HfSe2 (P-3m1): theory against experiment

Direct gap. In the lab it is 2.02 eV (smallest direct gap, 1T, reflectivity). Calculations give 2.06 eV with HSE06+D3, 2.30 eV with QSGW with the vertex and 1.48 eV with DFT (PBE).

Density. Measurements give 7.46 g/cm³. Calculations give 7.86 g/cm³ with HSE06+D3 and 6.43 g/cm³ with DFT (PBE).

Band gap. Experiment gives 1.22 eV (CdI2-type layered hexagonal, single crystal, 300 K, optical absorption). Calculations give 0.67 eV with DD-RSH-CAM with spin-orbit coupling, 0.56 eV with DFT (PBE), 0.81 eV with HSE06+D3, 0.77 eV with DD-r²SCANH with spin-orbit coupling and 1.15 eV with QSGW with the vertex.

Electronic dielectric constant. Experiment gives 7.25 (in the basal plane, FTIR micro-reflectance) and 8.05 (CdI2 type, in the basal plane, 298 K, infrared reflectance). Calculations give 10.64 with r2SCAN meta-GGA.